Simulation summary

PBE predicts that PdSi [P2_13] has a density of 7.679 g/cm³, a mean distance to the nearest neighbour of 2.580 Å, a lattice constant a of 4.882 Å and a mean distance from the Pd site to its 13 nearest neighbours of 2.804 Å. When PdSi (Pnma) is measured, the density is 7.69 g/cm³. r2SCAN gives SnGeTe2 [P4/mmm] a density of 6.270 g/cm³ and a mean distance to the nearest neighbour of 3.091 Å. PBE gives Rb2SnBr3I3 [Fmm2] a density of 3.990 g/cm³, a mean distance to the nearest neighbour of 3.038 Å, a lattice constant a of 11.28 Å, a lattice constant c of 11.57 Å and a mean distance from the Rb site to its 12 nearest neighbours of 4.063 Å. PBEsol predicts that Mn [Fm-3m] has a density of 8.817 g/cm³, a mean distance to the nearest neighbour of 2.446 Å, a lattice constant a of 3.459 Å and a mean distance from the Mn site to its 12 nearest neighbours of 2.446 Å. As measured, Mn (I-43m) has a density of 7.4 g/cm³ (293 K). rev-vdW-DF2 predicts that WNbSe3Te [P3m1] has a density of 7.946 g/cm³, a mean distance to the nearest neighbour of 2.610 Å, a lattice constant a of 3.436 Å, a lattice constant c of 13.11 Å and a mean distance from the Nb site to its 6 nearest neighbours of 2.604 Å. r2SCAN predicts that zinc blende CdSe [F-43m] has a density of 5.495 g/cm³, a mean distance to the nearest neighbour of 2.658 Å, a lattice constant a of 6.139 Å and a mean distance from the Cd site to its 4 nearest neighbours of 2.658 Å. As measured, it has a density of 5.655 g/cm³ (zincblende, 300 K) and a = 6.077 Å (zinc blende, perpendicular to surface, X-ray diffraction). r2SCAN predicts that CdHgZn2S4 [P3m1] (P3m1-type order, 30% pairs of dissimilar atoms) has a density of 5.267 g/cm³, a mean distance to the nearest neighbour of 2.398 Å, a lattice constant a of 3.970 Å and a lattice constant c of 26.43 Å. r2SCAN predicts that SrIn2Se4 [Cccm] has a density of 5.034 g/cm³, a mean distance to the nearest neighbour of 2.682 Å, a lattice constant a of 6.799 Å, a lattice constant b of 11.03 Å, a lattice constant c of 11.14 Å and a mean distance from the In site to its 4 nearest neighbours of 2.617 Å. PBEsol predicts that InAlP2 [P-4m2] has a density of 3.719 g/cm³, a mean distance to the nearest neighbour of 2.420 Å, a lattice constant a of 4.007 Å, a lattice constant c of 5.666 Å and a mean distance from the In site to its 4 nearest neighbours of 2.527 Å. PBE gives NiZnInSn [P3m1] a density of 7.536 g/cm³, a mean distance to the nearest neighbour of 2.593 Å, a lattice constant a of 4.242 Å, a lattice constant c of 5.057 Å and a mean distance from the Sn site to its 9 nearest neighbours of 2.917 Å. PBE predicts that Mg2CdZnTe4 [P1] has a density of 4.547 g/cm³, a mean distance to the nearest neighbour of 2.755 Å, a lattice constant a of 8.745 Å, a lattice constant b of 8.754 Å and a lattice constant c of 9.129 Å. PBE predicts that Mg3ZnO4 [P4/mmm] has a density of 4.297 g/cm³, a mean distance to the nearest neighbour of 2.126 Å, a lattice constant a of 3.025 Å, a lattice constant c of 8.546 Å and a shortest distance from Zn to another atom of 2.139 Å. PBE gives BAs [P63/mmc] a density of 5.669 g/cm³, a mean distance to the nearest neighbour of 2.325 Å, a lattice constant a of 3.261 Å, a lattice constant c of 5.454 Å and a shortest distance from B to another atom of 2.325 Å. Measurements on BAs (zincblende, F-43m) find a density of 5.22 g/cm³ (300 K). PBEsol predicts that ScYAlN3 [I4mm] has a density of 4.820 g/cm³, a mean distance to the nearest neighbour of 2.061 Å, a lattice constant a of 3.231 Å, a lattice constant c of 13.39 Å and a mean distance from the Y site to its 6 nearest neighbours of 2.310 Å. rev-vdW-DF2 predicts that Mo2SeTe3 [P-3m1] (P-3m1-type order, 5% pairs of dissimilar atoms) has a density of 7.442 g/cm³, a mean distance to the nearest neighbour of 2.677 Å, a lattice constant a of 3.486 Å and a lattice constant c of 27.72 Å. PBE gives VCo2AlO6 [R3] (remark: doubtful) a density of 5.230 g/cm³, a mean distance to the nearest neighbour of 1.886 Å, a lattice constant a of 4.846 Å, a lattice constant c of 13.67 Å and a mean distance from the Co site to its 6 nearest neighbours of 1.998 Å. PBEsol gives Ru5Co [P-6m2] a density of 12.13 g/cm³, a mean distance to the nearest neighbour of 2.574 Å, a lattice constant a of 2.672 Å, a lattice constant c of 12.49 Å and a mean distance from the Co site to its 12 nearest neighbours of 2.601 Å. r2SCAN gives CdIn2S4 [Ama2] a density of 4.251 g/cm³, a mean distance to the nearest neighbour of 2.467 Å, a lattice constant a of 8.074 Å, a lattice constant b of 8.084 Å and a lattice constant c of 11.26 Å. In the lab, CdIn2S4 (Fd-3m) shows a density of 5 g/cm³. r2SCAN gives SnPbHf2O6 [Amm2] a density of 9.139 g/cm³, a mean distance to the nearest neighbour of 2.072 Å, a lattice constant a of 8.167 Å, a lattice constant b of 5.831 Å, a lattice constant c of 5.943 Å and a mean distance from the Pb site to its 5 nearest neighbours of 2.593 Å. PBE+D3(BJ) predicts that HgGaTe2 [P-6m2] has a density of 6.539 g/cm³, a mean distance to the nearest neighbour of 2.682 Å, a lattice constant a of 4.426 Å, a lattice constant c of 15.74 Å and a mean distance from the Hg site to its 4 nearest neighbours of 2.791 Å. Measurements on HgGaTe2 (tetragonal) find a density of 7.3 g/cm³. PBE+D3(BJ) predicts that BiSbSe2Te [R3m] has a density of 7.087 g/cm³, a mean distance to the nearest neighbour of 2.946 Å, a lattice constant a of 4.169 Å, a lattice constant c of 28.79 Å and a mean distance from the Bi site to its 6 nearest neighbours of 2.962 Å. In experiments on BiSbSe2Te (R3m), a = 4.16, c = 29.41 Å (powder XRD of crushed crystals). PBEsol predicts that Sr [C2/m] has a density of 2.794 g/cm³, a mean distance to the nearest neighbour of 4.187 Å, a lattice constant a of 7.251 Å, a lattice constant b of 4.191 Å, a lattice constant c of 10.57 Å and a β of the conventional cell of 103.4 °. Experimentally, Sr (Fm-3m) has a density of 2540 kg/m³ (293 K). PBE+D3(BJ) gives LiAsBr4 [C2/m] a density of 4.238 g/cm³, a mean distance to the nearest neighbour of 2.658 Å, a lattice constant a of 12.63 Å, a lattice constant b of 3.798 Å, a lattice constant c of 6.635 Å and a β of the conventional cell of 98.62 °. PBEsol predicts that Au3NiSn4 [Pmma] has a density of 11.15 g/cm³, a mean distance to the nearest neighbour of 2.701 Å, a lattice constant a of 5.473 Å, a lattice constant b of 4.094 Å, a lattice constant c of 14.95 Å and a mean distance from the Ni site to its 8 nearest neighbours of 2.642 Å.